Compound & Space group & System & Functional & Result & experiment \\
\hline
Sc3In3Al2N8 & P3m1, trigonal & neutral oxygen at an interstitial site, 32-atom cell & DSH & calculated largest Eg near the Fermi energy 2.967 eV; calculated E_LUMO − E_HOMO 2.967 eV & - \\
K3HWOS4 & Pmn2_1, orthorhombic & niobium replacing tungsten, 1 in 4 & HSE06 & calculated largest Eg near the Fermi energy 2.706 eV; calculated E_LUMO − E_HOMO 0.694 eV; total magnetization of the cell 1 μB; maximum local spin moment 0.236 μB & - \\
Ga4Al3N7 & Cm, monoclinic & manganese replacing aluminum (site 2 of 3), 16.7% Mn & HISS & calculated largest Eg near the Fermi energy 2.053 eV; calculated E_LUMO − E_HOMO 2.053 eV; total magnetization of the cell 4 μB; maximum local spin moment 3.437 μB & - \\
CuZrBr6 & C2, monoclinic & - & rVV10 & calculated largest Eg near the Fermi energy 1.880 eV; calculated E_LUMO − E_HOMO 0.267 eV & - \\
Cs4KCuO2Se & P4/mmm & I substituting for Se, 1 in 4 & r2SCANh & calculated largest Eg near the Fermi energy 1.132 eV; maximum local spin moment 0.035 μB & - \\
KYGeS4 & P2_1, monoclinic & selenium replacing sulfur (site 3 of 4), 1 in 16 & PBEsol & calculated largest Eg near the Fermi energy 2.202 eV; calculated E_LUMO − E_HOMO 2.202 eV & undoped KYGeS4 (P21): band gap = 3.15 eV \\
chalcopyrite ZnSnAs2 & - & silver replacing zinc, 1 in 8 & HSE06 & calculated largest Eg near the Fermi energy 0.435 eV; calculated E_LUMO − E_HOMO 0.000 eV & undoped ZnSnAs2 (I-42d): band gap = 0.7 eV \\
Pb8Sn4S9BrSe2 & Cm, monoclinic & far pair & HSE06 & calculated largest Eg near the Fermi energy 0.236 eV; calculated E_LUMO − E_HOMO 0.000 eV & - \\